DFT results

Experiment gives ZnSnP2 (I-42d) a = 5.65, c = 11.3 Å and a density of 4.53 g/cm³ (chalcopyrite, from lattice constants).
Task: estimate the r2SCAN result for chalcopyrite-type ZnSnP2.
Answer: unit-cell parameter a 5.647 Å, unit cell dimension c 11.32 Å, mass per unit volume 4.527 g/cc and average distance from each atom to its closest neighbor 2.414 Å

Q: What does HSE06 give for AuBiTe2 (R-3m)?
A: The K0 is 62 GPa.

Task: estimate the WC result for SnGe (F-43m) (at 2 GPa).
Answer: V/N 27.5 Å^3/atom

Task: estimate the r2SCAN result for monoclinic Ag2Al5 (C2/m) (on the lattice of Co2Al5).
Answer: average distance from each atom to its closest neighbor 2.602 Å and average Ag-site bond length (12 nearest neighbors) 2.643 Å

When Bi2Se3 (rhombohedral alpha, R-3m) is measured, the band gap is 0.35 eV.
Q: What does HSE06+D3(BJ) give for trigonal Bi2Se3 (P-3m1)?
A: The calculated Eg^dir is 0.972 eV.

Q: What does WC give for tetragonal LaAg4Ga2 (I4/mmm)?
A: The density of states N(E) averaged over approximately EF ± 0.2 eV is 0.403 states/eV per atom.

Q: What does MS1 give for trigonal Ti2SnO6 (P-31m)?
A: The V/N is 10.9 Å^3/atom.

As measured, unstrained In2S3 (β, I41/amd) has a smallest direct gap of 2.03 eV (300 K, optical).
Q: What does PBEsol give for monoclinic In2S3 (C2/m) (+2% biaxial strain in the (001) plane)?
A: The calculated Eg^dir is 0.982 eV.

Q: What does PET-OMat-S (machine-learned potential) give for tetragonal Sr4SSe3 (P4/mmm)?
A: The lowest zone-center optical phonon frequency (negative if imaginary) is 50.69 cm^-1.

Q: What does MACE-MPA-0 (machine-learned potential) give for Ba2LaLuPd4P4 (C2/m)?
A: The K0 is 80 GPa.

Task: estimate the HISS result for rhombohedral CrMo3Ru2 (R-3m) (+2.4% biaxial strain in the (11-20) plane, other dimensions held) (remark: doubtful).
Answer: density of states N(E) averaged over approximately EF ± 0.2 eV 0.537 states/eV per atom

Task: estimate the HSE06 result for trigonal Al2B (P-3m1).
Answer: enthalpy of formation 0.01 eV atom⁻¹